Calculated properties

crystal, space group, case, functional, remark, volume per atom [Å³/atom], measured
tetragonal ordered Sc0.75In0.25N, "P4/mmm, #123", -, PET-MAD-S 1.6 (machine-learned potential), -, 11.6, -
Al3InN2As2, P3m1, P3m1 order with 22% unlike pairs, CHGNet 0.3.0 (machine-learned potential), doubtful: it relaxed to a cell whose proportions differ from the given one's by over 8%, 17.7, -
rhombohedral ordered Ge0.5Si0.5C, "R3m, #160", (11-20)-plane biaxial strain: +0.5%, PET-OMAD-S (machine-learned potential), -, 11.2, -
WC-type tungsten mononitride, -, under uniaxial strain of -0.5% in the [1-100] direction, r2SCAN meta-GGA, -, 10.2, unstrained WN (P-6m2): volume = 10.23 Å³/atom (diffraction)
monoclinic Fe3Pd, "C2/m, #12", -, MACE-MPA-0 (machine-learned potential), -, 13.0, Fe3Pd (Pm-3m): volume = 13.91 Å³/atom (diffraction)
orthorhombic ordered SrHf0.5Ti0.5O3, "Amm2, #38", (001)-plane biaxial strain: +1.5%, PET-OMat-S+D3(BJ) (machine-learned potential), -, 13.4, -
tetragonal FeCo3, "P4/mmm, #123", -, MEAM (force field), -, 11.3, -
trigonal BePbSSe, "P3m1, #156", -, rev-vdW-DF2, -, 24.3, -
monoclinic Ti2NbMoS8, "C2/m, #12", (100)-plane biaxial strain: +1%, DFT (PBEsol), -, 18.3, -
trigonal YSc5N6, "P-3m1, #164", (0001)-plane biaxial strain: -2.4%, DFT (PBEsol), -, 11.3, -
tetragonal W7Nb, "P-4m2, #115", -, DFT (PBE), -, 16.5, -
monoclinic Sr2Pd2In, "C2/c, #15", under uniaxial strain of -0.8% in the [001] direction, PET-OMat-S (machine-learned potential), -, 26.3, unstrained Sr2Pd2In (C2/c): volume = 25.54 Å³/atom (diffraction)